DFT results

Crystal & Space group & System & observed & Functional & Result \\
\hline
half-Heusler MgCuSb & F-43m & - & volume = 19.55 Å³/atom (diffraction) & PET-OMAD-S (machine-learned potential) & V/N 19.5 A^3/atom \\
NbWRhAl & P4mm, tetragonal & - & - & DFT-PBEsol & product of resistivity and electron mean free path in the ab plane 9.069 10⁻¹⁶ Ω m²; ρ$_{0λ}$ along c 17.43 10⁻¹⁶ Ω m² \\
MgNiAs & F-43m, cubic & - & - & PET-OMAD-S (machine-learned potential) & G$_{Hill}$ 43.07 GPa; aggregate Young's modulus Y (VRH) 113.7 GPa; elastic constant C$_{11}$ 159.3 GPa; elastic constant C$_{12}$ 78.35 GPa; elastic constant C$_{44}$ 44.90 GPa; Poisson's ratio (Voigt–Reuss–Hill average) 0.320 \\
MgZn$_2$O$_3$ & I-4m2, tetragonal & +4.5% [001] uniaxial strain & - & PET-MAD-S 1.6 (machine-learned potential) & V/N 11.9 A^3/atom \\
ordered In$_{0.5}$Al$_{0.5}$P & P3m1, trigonal & - & - & DFT-PBEsol & frequency of the lowest Γ-point optical mode (negative values denote imaginary frequencies) 71.92 cm^-1; κ$_l$,avg (300 K) 36.47 W/mK; phonon thermal conductivity perpendicular to the c-axis at 300 K 41.54 W/mK; c-axis component of the lattice thermal conductivity tensor at 300 K 26.34 W/mK; average lattice thermal conductivity of the isotopically pure crystal at 300 K 36.59 W/mK \\
zinc-blende BP & F-43m & -1% uniaxial strain along [111] & - & DFT (LDA) & energy difference ΔE with respect to the unstrained lattice 1.572 meV/atom; longitudinal stress in uniaxial tension (+) or compression (−) -4.320 GPa \\
rock-salt BaS & Fm-3m & -2.4% biaxial strain in the (110) plane, other dimensions held & - & DFT-PBEsol & mean distance to the closest neighbouring atom 3.094 Å; minimum distance from S to its nearest neighbors 3.094 Å; longest center-to-vertex distance in the S coordination polyhedron 3.133 Å \\
TiNbRu$_2$ & P4/mmm, tetragonal & - & - & DFT-PBEsol & V/N 14.7 A^3/atom \\